DFT results

1. triclinic C$_{10}$InN$_{20}$Zn$_{9}$ in P1, no spin: DFT (r2SCAN) V/N 13.4 Å3/atom
2. orthorhombic BaCl2 in Pnma: DFT (r2SCAN) V/N 29.6 Å3/atom; vs experimental value: volume 29.24 Å³/atom (diffraction)
3. rhombohedral tellurium disulfide in R$\bar{3}$m: HSE06+D3 V/N 23.5 Å3/atom
4. InGaN2 in P-4: DFT (r2SCAN) V/N 13.3 Å3/atom